Simulation summary

1. ZnN6 in C2: DFT-HSE06 calculated min. direct gap 4.827 eV, median energy of optical excitations 7.199 eV
2. SO2 in Aea2, no. 41, under 1 GPa pressure: rev-vdW-DF2 calculated min. direct gap 3.110 eV
3. TiZrThO6 in Cm, no. 8, uniaxial strain ∥ [100]: -0.8%: DFT-PBEsol calculated min. direct gap 3.379 eV
4. Ag2SrGeS4 in Pmn2_1, no. 31, (100) in-plane biaxial strain of +3%, no out-of-plane cell relaxation: DFT-HSE06 calculated min. direct gap 2.582 eV, strain-induced change in total energy 9.207 meV atom⁻¹, average of the two in-plane principal stresses (tension taken as positive) 1.993 GPa
5. C5H10CdN4O4S2 in P2_12_12_1, no. 19: vdW-DF-cx calculated min. direct gap 3.935 eV
6. Al6Se5S in P3m1, no. 156, under biaxial strain of +3% in the (0001) plane: EV93 calculated min. direct gap 2.045 eV
7. α-MoO3, under biaxial strain of -0.8% in the (100) plane: DFT-HSE06 calculated min. direct gap 4.040 eV [experiment: MoO3 (orthorhombic alpha-MoO3, Pnma): smallest direct gap = 3.2 eV (nanostructure, diffuse reflectance spectroscopy)]
8. ordered MgS0.25Se0.75 in Pmn2_1, no. 31: DFT-HSE06 calculated min. direct gap 3.848 eV
9. CaTiN2 in I41/amd: HSE12s (remark: doubtful) calculated min. direct gap 0.515 eV
10. stibnite (Sb2S3), shear strain of +0.75% between the [001] and [010] directions: rev-vdW-DF2 calculated min. direct gap 1.219 eV [experiment: unstrained Sb2S3 (Pnma): smallest direct gap = 1.72 eV (single crystal, direct, optical absorption)]
11. C14H24Sn2 in C2/m, no. 12, in the C14H24Ge2 lattice: DFT (LDA) calculated min. direct gap 4.356 eV
12. CaB2Se4 in I4/m, no. 87: DFT-PBEsol calculated min. direct gap 2.202 eV
13. AlAsO4 in C222_1, no. 20, under biaxial strain of -3% in the (001) plane: HSEsol calculated min. direct gap 6.161 eV
14. Na2O in Fd-3m, no. 227, under biaxial strain of +2% in the (111) plane: r2SCAN0 calculated min. direct gap 3.186 eV, strain-induced change in total energy 2.515 meV atom⁻¹, average of the two in-plane principal stresses (tension taken as positive) 0.462 GPa
15. AgGaBa2O4 in P4/mmm, no. 123: LMBJ calculated min. direct gap 2.950 eV
16. C6H4Br2O2Se in Pc, no. 7: PBEsol+D3(BJ) calculated min. direct gap 3.111 eV
17. C7H4BrNO in P2_1, no. 4: r2SCAN0 calculated min. direct gap 4.476 eV
18. Nb2Mg2O7 in C2/m, no. 12: DFT-HSE06 calculated min. direct gap 5.110 eV, harmonic mean of the directional hole effective masses 1.450 mₑ, median energy of optical excitations 9.705 eV
19. C5H5BO4 in P2_1/c, no. 14, under biaxial strain of +2.4% in the (001) plane: DD-RSH-CAM calculated min. direct gap 5.469 eV
20. C4H6O2 in P21/c, at 1.5 GPa: HSE06+D3 calculated min. direct gap 6.817 eV, harmonic mean of the directional hole effective masses 3.731 mₑ
21. MgCd2Zn3S6 in P3m1, +1% biaxial strain in the (11-20) plane: DFT-HSE06 calculated min. direct gap 2.479 eV, harmonic mean of the directional hole effective masses 0.641 mₑ, strain-induced change in total energy 1.393 meV atom⁻¹, average of the two in-plane principal stresses (tension taken as positive) 1.145 GPa
22. C16H6F4N2O2 in P21/c, at 4 GPa: optPBE-vdW calculated min. direct gap 0.944 eV
23. Cu2ZnGeS4 in Ama2, -2% biaxial strain in the (001) plane: optB88-vdW (remark: doubtful: the result may owe much to the strain of another method's geometry) calculated min. direct gap 0.274 eV [experiment: unstrained Cu2ZnGeS4 (Pmn21): smallest direct gap = 2.38 eV (300 K, electrolyte electroreflectance)]
24. SnZnO3 in Amm2, no. 38: DFT-r2SCAN calculated min. direct gap 0.971 eV [experiment: SnZnO3 (R-3): band gap = 3.7 eV (powder, optical absorption)]
25. SnCd3Pb2S6 in P3m1, no. 156: M06-SX calculated min. direct gap 1.199 eV
26. HBr phase III, (001) in-plane biaxial strain of +2.4%, no out-of-plane cell relaxation: DFT-r2SCAN calculated min. direct gap 5.161 eV
27. La2CCl2 in P-3m1, no. 164, in the Gd2CCl2 lattice: HISS calculated min. direct gap 1.085 eV, harmonic mean of the directional hole effective masses 1.054 mₑ
28. Ba4SbTe2I in I4/mmm, no. 139: M06-SX calculated min. direct gap 1.278 eV
29. ordered Ba0.5Sr0.5AgO4 in P1, no. 1: MN15 calculated min. direct gap 4.290 eV
30. Hf3ZrO8 in Amm2, +1% biaxial strain in the (001) plane: DFT-PBEsol calculated min. direct gap 4.256 eV
31. TiHgK2Se4 in I-42m, no. 121: DFT-HSE06 calculated min. direct gap 2.833 eV, modulus of rigidity (Hill average) 12.57 GPa, Young's modulus (Voigt–Reuss–Hill average) 31.91 GPa, elastic stiffness c11 38.60 GPa, elastic stiffness c12 13.71 GPa, elastic stiffness c13 10.37 GPa
32. monoclinic benzene (C6H6), (001) in-plane biaxial strain of +3%, no out-of-plane cell relaxation: optB88-vdW calculated min. direct gap 4.469 eV